BaIr2In9 (P6/mmm) by r2SCAN meta-GGA => average volume per atom 24.9 A^3/atom [experiment: volume 24.16 Å³/atom (293 K, diffraction)]
AcAuSb (P6_3/mmc) by r2SCAN meta-GGA => average volume per atom 29.3 A^3/atom
MnNiAs (P-62m) by r2SCAN meta-GGA => average volume per atom 13.7 A^3/atom
CrCoB2 (Pmmn) by DFT (PBE) => average volume per atom 8.1 A^3/atom
NaMnWCl6 (P312) by r2SCAN+U => average volume per atom 24.6 A^3/atom
Sr2Ag2C12Se3 (P1) by r2SCAN+rVV10 => average volume per atom 14.9 A^3/atom
TbOH (F-43m) by DFT (PBE) => average volume per atom 12.7 A^3/atom
LiLuCdWO6 (R3) by r2SCAN meta-GGA => average volume per atom 12.2 A^3/atom
AgMn2GaS4 (Pmn2_1) by r2SCAN meta-GGA => average volume per atom 21.5 A^3/atom
S3O4Cl6 (C2) by r2SCAN+D4 => average volume per atom 22.0 A^3/atom
TiV4C4 (I4/m) by DFT (PBEsol) => average volume per atom 9.9 A^3/atom
ScOsGe (P-62m) by r2SCAN meta-GGA => average volume per atom 16.1 A^3/atom
Na6UMg2P (Pmmn) by r2SCAN meta-GGA => average volume per atom 32.9 A^3/atom
Au3SeBr (R3m) by r2SCAN+rVV10 => average volume per atom 26.3 A^3/atom
PdV2S4 (P-1) by r2SCAN meta-GGA => average volume per atom 17.3 A^3/atom
YPb (Cmcm) by r2SCAN meta-GGA => average volume per atom 29.0 A^3/atom
CsCuO2 (Cmcm) by DFT (PBE) => average volume per atom 22.9 A^3/atom [experiment: volume 21.59 Å³/atom (diffraction)]
ScNiSi2 (Immm) by r2SCAN meta-GGA => average volume per atom 14.7 A^3/atom
ordered Hf0.4Zr0.6O2 (C2/m) by r2SCAN meta-GGA => average volume per atom 10.9 A^3/atom
Ni2Os(CN)6 (P-31m) by r2SCAN meta-GGA => average volume per atom 13.0 A^3/atom
Eu2TiO3Br (P4/nmm) by DFT (PBE) => average volume per atom 17.9 A^3/atom
cubic antiperovskite Ca3GeO (Pm-3m) by DFT (PBE) => average volume per atom 21.2 A^3/atom [experiment: volume 21.14 Å³/atom (diffraction)]
rock salt sodium bromide by DFT (PBE) => average volume per atom 27.5 A^3/atom [experiment: volume 26.65 Å³/atom (305 K, diffraction)]
KHSO4·H2O (P1) by r2SCAN+rVV10 => average volume per atom 12.6 A^3/atom